## AuCuSn2 (space group P-3m1)
rev-vdW-DF2 results
electronic density of states near the Fermi level (within about 0.2 eV): 0.339 states/eV per atom
average Fermi velocity: 10.99 10⁵ m/s

## Al3InMg10 (space group Cm, monoclinic)
PET-MAD-S 1.6 (machine-learned potential) results
formation energy per atom: -0.03 eV atom⁻¹

## Bi2Se2Te (space group C2/m, monoclinic), sheet, 1 monolayer
DFT-HSE06 results
computed minimum direct band gap: 1.735 eV
expt.: bulk Bi2Se2Te (alloy, R-3m): band gap 0.25 eV (ARPES at 10-80 K)

## Al4SSe3 (space group P3m1, trigonal), cadmium on the aluminum site (Cd_{Al}) (site 3 of 4), substitution level 1/16
PET-OMat-S+D3(BJ) (machine-learned potential) results
energy of substitution: 1.16 eV

## S5SeTa3, sheet
revPBE results
remark: doubtful: it includes the strain energy of another functional's geometry
E_mix (reference: TaS2 and TaSe2 sheets of the same type): -0.987 meV per atom

## NbMo (space group Cmmm), (010) surface, 11.5 Å film
DFT-PBE results
vacuum work function: 4.48 eV

## Nb2P3Ta (space group C2, monoclinic), molybdenum on the niobium site (Mo_{Nb}) (site 1 of 3), 25% Mo-doped
DFT-PBEsol results
computed occupied-unoccupied gap: 0.000 eV

## Al3CuNiPt (space group R3m, rhombohedral), gold on the nickel site (Au_{Ni}), substitution level 1/4
DFT-r2SCAN results
electronic density of states near the Fermi level (within about 0.4 eV): 0.439 states/eV per atom

## thortveitite-type As2Cd2O7
MACE-MPA-0 (machine-learned potential) results
volume per atom: 14.5 Å³/atom
expt.: volume 13.55 Å³/atom (293 K, diffraction)

## O6Pb2TiZr (space group Amm2, orthorhombic), (010)-oriented surface, 12.0 Å thick film
DFT-PBE results
average nearest-neighbor distance ⟨dNN⟩: 2.028 angstrom
film thickness t from the outermost nuclear positions: 11.58 angstrom
shortest interatomic contact: 1.730 angstrom

## Ge3N8Si3 (space group R3, rhombohedral), neutral silicon on the germanium site (Si_{Ge}), simulation box of 28 atoms
PBE0@PBE results
computed widest gap in the density of states around EF: 5.364 eV
computed occupied-unoccupied gap: 5.364 eV

## AlAs3GaIn (space group P3m1, trigonal), (11-20)-oriented surface, 6.2 Å thick film
HSE06@PBE results
computed minimum direct band gap: 1.314 eV

## InLu2Pd2, (100) film, thickness: approx. 8 Å, indexing: ordered cell, substitution: Hf for outermost Lu
DFT (LDA) results
vacuum work function: 4.24 eV

## PtS2Se2Sn (space group P3m1, trigonal), neutral interstitial oxygen atom (O_{i}), 24-atom host supercell, chemical potentials taken from the elemental phases
SevenNet-0 (machine-learned potential) results
remark: doubtful: it includes the strain energy of another functional's geometry
E_f: -0.83 eV

## Co, (111) film, about 8 Å thick, with Pt for the outermost Co
DFT-PBE results
vacuum work function: 5.27 eV

## Al5GaN6 (space group P3m1, trigonal), neutral gallium monovacancy (V_{Ga}), 48-atom host supercell, chemical potentials taken from the elemental phases
DFT-PBEsol results
E_f: 7.57 eV